{"compound": "orthorhombic strontium copper telluride SrCuTe2", "space_group": "No. 63", "method": "N12", "remark": "doubtful: it includes the strain energy of another functional's geometry", "energy of formation [eV/atom]": -0.66}
{"compound": "tetragonal intermetallic Pd12AuIn3", "space_group": "No. 123", "method": "PET-OMat-S (machine-learned potential)", "volume [Å³/atom]": 16.3}
{"compound": "TiAl3-type VPt3", "system": "(100)-plane biaxial strain: +0.75%", "method": "DFT (r2SCAN)", "volume [Å³/atom]": 14.9, "measured": "unstrained VPt3 (I4/mmm): volume = 14.36 Å³/atom (diffraction)"}
{"compound": "monoclinic ordered MgMnS1.5Se0.5", "space_group": "No. 8", "method": "M06-2X", "net moment [μB/atom]": 0.00}
{"compound": "tetragonal intermetallic CrPd2Rh", "space_group": "No. 123", "system": "lattice parameters set to CrNi2Rh values", "method": "DFT (r2SCAN)", "net moment [μB/atom]": 0.54}
{"compound": "orthorhombic intermetallic MgLa2Co2", "space_group": "No. 65", "system": "uniaxially strained by -1.2% along [001]", "method": "PBEsol+DMFT", "largest lasting moment of a d shell in the paramagnet [μB]": 0.382, "largest instantaneous moment of a d shell [μB]": 1.476, "mass enhancement of the quasiparticles": 1.439}
{"compound": "In5AlSb3As3", "space_group": "P3m1", "system": "on the lattice of Ga5AlSb3As3", "method": "hybrid DFT (HSE06)", "calculated smallest direct gap [eV]": 0.723}
{"compound": "C2H2N2S", "space_group": "Pnma", "method": "r2SCAN-L", "mean electron mass [m_e]": 1.91}
{"compound": "BaFeS2O8", "space_group": "P-3m1", "system": "-1.5% uniaxial strain along [0001]", "method": "DFT (r2SCAN)", "net moment [μB/atom]": 0.33}
{"compound": "monoclinic intermetallic RhCu2Al4", "space_group": "No. 12", "method": "hybrid DFT (HSE06)", "volume [Å³/atom]": 14.1}
{"compound": "tetragonal Tl2SiSTe2", "space_group": "No. 107", "method": "DFT (PBEsol)", "volume [Å³/atom]": 30.1}
{"compound": "mohite (dicopper tin trisulfide)", "method": "DFT (PBEsol)", "volume [Å³/atom]": 19.6, "measured": "volume = 20.06 Å³/atom (293 K, diffraction)"}
{"compound": "cubic Y2Si2O7 (yttrium disilicate)", "space_group": "No. 227", "system": "uniaxially strained by -1% along [110]", "method": "hybrid DFT (HSE06)", "calculated smallest direct gap [eV]": 6.788}
{"compound": "monoclinic ordered Al0.25Ga0.75SBr", "space_group": "No. 8", "method": "HSE06+D3", "calculated smallest direct gap [eV]": 3.582}
{"compound": "monoclinic PbGe2Cl6", "space_group": "No. 12", "method": "SevenNet-l3i5 (machine-learned potential)", "remark": "doubtful: it relaxed to a cell whose proportions differ from the given one's by over 8%", "energy of formation [eV/atom]": -0.95}
{"compound": "orthorhombic intermetallic PtFeCo6", "space_group": "No. 65", "method": "DFT (r2SCAN)", "lowest optical phonon at the zone centre (negative if imaginary) [cm⁻¹]": 92.14}